r2SCAN+D3 predicts that NbCo2 in I4/mmm has a ρ of 8.80 g/cm³, a signed distance to the hull of all other phases (positive above) of 46 meV atom⁻¹ and a D(E$_F$) of 0.58 per eV per atom. r2SCAN+U gives the copper cobalt scandium oxide Cu$_2$CoScO$_5$ in No. 12 a heat of formation of -1.74 eV per atom. r2SCAN+rVV10 gives the lithium copper indium telluride LiCuIn$_2$Te$_4$ in No. 17 (remark: the crystal is unstable) an exothermicity of the O$_2$ uptake reaction of 5.05 eV per molecule. DFT-r2SCAN gives MnInAl2 in P4/nmm a heat of formation of -0.17 eV per atom. DFT-r2SCAN gives the lanthanum vanadium germanide La$_3$V$_6$Ge$_5$ in No. 10 a ρ of 6.51 g/cm³, an atomization energy per atom of 4.80 eV per atom and a D(E$_F$) of 0.674 per eV per atom. DFT-r2SCAN gives the barium vanadium oxide Ba$_3$V$_2$O$_7$ in No. 139 a largest hopping integral in the frontier d bands of 0.253 eV, an on-site energy spread within the frontier d manifold of 0.13 eV, a frontier d-electron bandwidth W of 2.22 eV and a dimension of the network formed by the dominant hoppings t$_{ij}$ of 2. DFT-r2SCAN predicts that NaSbF$_6$(100) in No. 225 has a γ$_{surf}$ of 0.12 J/m^2. r2SCAN+U gives the cobalt oxide CoO$_2$ in No. 205 a V/N of 9.5 Å³ per atom. Experiment gives CoO2 (Cm) a volume of 10.12 Å³/atom (diffraction). r2SCAN+rVV10 gives Sn$_3$O$_2$(TeO$_3$) in No. 36 a heat of formation of -1.24 eV per atom. DFT-r2SCAN gives LaSc3O6 in P212121 a V/N of 12.9 Å³ per atom. DFT-r2SCAN gives the (111) surface of ScNiCuAl in F-43m (no spin) a γ$_{surf}$ of 1.68 J/m^2. DFT-r2SCAN predicts that the (221) surface of Fe11Co2Pt3 in Pm-3m has a γ$_{surf}$ of 2.39 J/m^2. r2SCAN+rVV10 predicts that Sc2SnSiSe6 in P-1 has a calculated minimum direct band gap of 1.46 eV. r2SCAN+U+rVV10 gives layered LiCrO2 in R-3m a heat of formation of -2.41 eV per atom. r2SCAN+rVV10 gives the magnesium nickel arsenide MgNi$_5$As$_4$ in No. 2 a ρ of 7.33 g/cm³, a signed distance to the hull of all other phases (positive above) of 65 meV atom⁻¹, an atomization energy per atom of 4.18 eV per atom and a D(E$_F$) of 0.48 per eV per atom. DFT-r2SCAN gives CrAs in P4/nmm a bulk elastic modulus of 90 GPa. r2SCAN+rVV10 predicts that Fe$_5$AsN$_4$ in No. 82 has a highest magnetic moment on any atom of 3.03 μB, a saturation magnetisation μ_0M_s of 0.00 T, a modulus of the electron spin polarization P(E$_F$) of 0.00 % and a ferromagnetic stabilization energy relative to the lowest competing magnetic order of -196 meV per magnetic atom. r2SCAN+rVV10 predicts that the bismuth copper aluminum sulfide Bi$_2$CuAlS$_5$ in No. 62 has a V/N of 22.5 Å³ per atom. a photovoltaic cell's simulation (drift-diffusion, with HSE06's gap and AMSET on r2SCAN's bands) predicts that chalcopyrite ZnGeP2 in I-42d (light: 520, lifetime: 1, gap: HSE06, bands: semilocal) has a laser power converter efficiency at a wavelength of 520 nm of 30.0 %, a Voc (520 nm laser) of 1.27 V, an I$_{sc}$ per watt of incident laser power at 520 nm of 331 mA/W and a J–V curve fill factor at a laser wavelength of 520 nm of 71 %. r2SCAN+U+rVV10 gives VAsO$_4$F in No. 13 (remark: the magnetic order is undecided) a net magnetic moment μ of 0.14 μB per atom. DFT-r2SCAN predicts that half-Heusler YNiBi has a ρ of 8.83 g/cm³, a signed distance to the hull of all other phases (positive above) of -3 meV atom⁻¹ and an atomization energy per atom of 4.44 eV per atom. DFT (LDA) predicts that a (105) slab of Ti$_2$RuCu$_2$ intermetallic in No. 139 has a vacuum work function of 4.59 eV. DFT-PBEsol predicts that the (01-15) surface of Y2Fe3Ru in R-3m has a γ$_{surf}$ of 1.97 J/m^2. r2SCAN+rVV10 gives the lanthanum tin oxide La$_2$SnO$_5$ in No. 194 a ρ of 5.88 g/cm³, a signed distance to the hull of all other phases (positive above) of 292 meV atom⁻¹ and an atomization energy per atom of 6.13 eV per atom.